When L12 LaTl$_{3}$ (Pm$\bar{3}$m) is calculated with GGA-PBE (remark: doubtful), the density of states N(E) averaged over approximately E$_{F}$ ± 0.4 eV is 0.473 states/eV per atom.

We ran PBE+D3(BJ) on Re2Mo2S3Se2Te3 (Cm) and found that its density of states N(E) averaged over approximately E$_{F}$ ± 0.4 eV is 0.414 states/eV per atom and its mixing enthalpy with respect to Cm Mo$_{4}$S$_{3}$Se$_{2}$Te$_{3}$ and Cm Re$_{4}$S$_{3}$Se$_{2}$Te$_{3}$ is 21.99 meV/atom.

We ran PW91 on tetragonal Mg$_{2}$CdAs$_{2}$ (P$\bar{4}$m2) and found that its density of states N(E) averaged over approximately E$_{F}$ ± 0.4 eV is 0.162 states/eV per atom.

When N substituting for O (site 5 of 5) in HfWO5 (Pm) (1 in 20) is calculated with GGA-PBEsol (remark: doubtful), the density of states N(E) averaged over approximately E$_{F}$ ± 0.4 eV is 0.172 states/eV per atom.

We ran GGA-PBE on Al at the Si position (next to 1 Co, 6 Ni and 6 Si) in rhombohedral CoNi$_{3}$Si$_{4}$ (R3) (6.25% Al substitution) (remark: doubtful: the average over energy may be far from the value at the Fermi level itself, and can even change the other way) and found that its density of states N(E) averaged over approximately E$_{F}$ ± 0.4 eV is 0.336 states/eV per atom.

We ran GGA-PBEsol on P at the Si position (site 9 of 9) in triclinic ordered Sn$_{0.25}$Si$_{0.75}$ (P1) (1 out of 18) and found that its density of states N(E) averaged over approximately E$_{F}$ ± 0.4 eV is 0.195 states/eV per atom.

When L21 TiCo$_{2}$Sn is calculated with r2SCAN+rVV10, the density of states N(E) averaged over approximately E$_{F}$ ± 0.4 eV is 0.238 states/eV per atom, the spin polarization near E$_{F}$ is 83.10 % and the maximum local spin moment is 1.210 μ_B. In the lab, TiCo2Sn (Fm-3m) shows an ordered moment of 1.03 μB (for Co, Moment per Co).

We ran GGA-PBEsol on a neutral C vacancy (next to 6 Hf) in rhombohedral Hf$_{2}$Zr$_{2}$C$_{3}$N (R3m) (32-atom supercell) and found that its density of states N(E) averaged over approximately E$_{F}$ ± 0.4 eV is 0.219 states/eV per atom.

We ran r2SCAN+rVV10 on Pb at the Bi position (site 1 of 2) in rhombohedral Bi$_{3}$Se$_{4}$ (R$\bar{3}$m) (1 out of 12) (remark: doubtful) and found that its density of states N(E) averaged over approximately E$_{F}$ ± 0.4 eV is 0.294 states/eV per atom.

When B at the C position in Ti$_{3}$C$_{2}$Ge MAX phase (8.33% B substitution) is calculated with r²SCAN, the density of states N(E) averaged over approximately E$_{F}$ ± 0.4 eV is 0.283 states/eV per atom.

When neutral Ni on the C site in tetragonal CaHfNi$_{2}$C$_{2}$ (P$\bar{4}$m2) (24-atom supercell) is calculated with LDA, the density of states N(E) averaged over approximately E$_{F}$ ± 0.4 eV is 0.538 states/eV per atom.

We ran GGA-PBEsol on Hf at the Ti position in O3-NaTiO$_{2}$ (25% Hf substitution) and found that its density of states N(E) averaged over approximately E$_{F}$ ± 0.4 eV is 0.478 states/eV per atom.